When cubic Ca<sub>2</sub>RuH<sub>6</sub> (Fm-3m) is calculated with r2SCANh, the computed electronic band gap is 3.67 eV.
We ran HSE06 on tetragonal CoSiO<sub>4</sub> (I-4) and found that its computed electronic band gap is 2.51 eV.
When orthorhombic FeCoAl<sub>2</sub> (Imma) is calculated with r2SCAN, the computed electronic band gap is 0.00 eV.
When TlNiInI6 (P-1) is calculated with r2SCAN+U, the computed electronic band gap is 1.69 eV.
When PtAu2CrO6 (P2) is calculated with r2SCAN+U, the computed electronic band gap is 0.00 eV.
We ran HSE06 on orthorhombic BiInO<sub>3</sub> (Pbam) and found that its computed electronic band gap is 3.83 eV.
We ran HSE06 on rock-salt AgBr and found that its computed electronic band gap is 2.03 eV. Experiment gives AgBr (Fm-3m) a band gap of 2.69 eV (4.2 K, optical absorption).
When monoclinic Ag<sub>2</sub>Be<sub>2</sub>SnS<sub>5</sub> (P2<sub>1</sub>) is calculated with r2SCAN+rVV10, the computed electronic band gap is 1.69 eV.